First-principles data

[HSE06+D3(BJ)] lithium bromide (P6_3/mmc): calculated width of the largest electronic gap close to E_F = 6.134 eV, calculated occupied-unoccupied gap = 6.134 eV [observed: LiBr (Fm-3m): band gap 7.6 eV]
[HSE06@PBE] B1 magnesia: calculated width of the largest electronic gap close to E_F = 6.632 eV, calculated occupied-unoccupied gap = 6.632 eV [observed: band gap 7.77 eV (reflectance)]
[HSE06@PBE] ordered Sr0.25Ca0.75F2 (Pm-3m): calculated width of the largest electronic gap close to E_F = 9.264 eV, calculated occupied-unoccupied gap = 9.264 eV
[DFT-PBE] ZrSSe, ultrathin sheet: calculated width of the largest electronic gap close to E_F = 0.797 eV, calculated occupied-unoccupied gap = 0.797 eV
[r²SCAN+D4] ordered InTe0.25Se0.5S0.25 (P3m1), neutral Se on the S site (site 1 of 2), supercell of 48 atoms: calculated width of the largest electronic gap close to E_F = 0.649 eV, calculated occupied-unoccupied gap = 0.649 eV
[DFT-PBEsol] cotunnite (lead(II) chloride), In substitutional on Pb, substitution level 1/8: calculated width of the largest electronic gap close to E_F = 1.698 eV, calculated occupied-unoccupied gap = 0.207 eV [observed: undoped PbCl2 (orthorhombic, Pnma): band gap 4.86 eV (5 K, from n=1 and n=2 excitons, assumed hydrogenic, exciton series)]
[DFT-PBE] ordered Hf0.5Zr0.5Si0.5Ge0.5O4 (I-4m2): calculated width of the largest electronic gap close to E_F = 4.801 eV, calculated occupied-unoccupied gap = 4.801 eV
[PBE0] titanium orthosilicate (F-43m): calculated width of the largest electronic gap close to E_F = 6.633 eV, calculated occupied-unoccupied gap = 6.633 eV
[DFT-PBE] SnSi5C6 (P3m1), P substitutional on C (site 1 of 6), substitution level 1/18: calculated width of the largest electronic gap close to E_F = 0.537 eV, calculated occupied-unoccupied gap = 0.000 eV
[HSE06+D3(BJ)] ordered GaSe0.75S0.25 (P3m1), neutral S on the Se site (site 2 of 3), +2% biaxial strain in the (0001) plane, 32-atom supercell (remark: doubtful): calculated width of the largest electronic gap close to E_F = 1.327 eV
[DFT-PBEsol] disilver trioxide (Fdd2): calculated width of the largest electronic gap close to E_F = 0.418 eV, calculated occupied-unoccupied gap = 0.418 eV
[HSE06+D3(BJ)] In2Ga2Se3Te, As substituting for Se (site 3 of 3) in a sheet, 16.7% As: calculated width of the largest electronic gap close to E_F = 1.461 eV, calculated occupied-unoccupied gap = 0.000 eV, net magnetic moment of the simulation cell (spin only) = 1 Bohr magnetons, highest spin magnetic moment among all atomic sites = 0.217 Bohr magnetons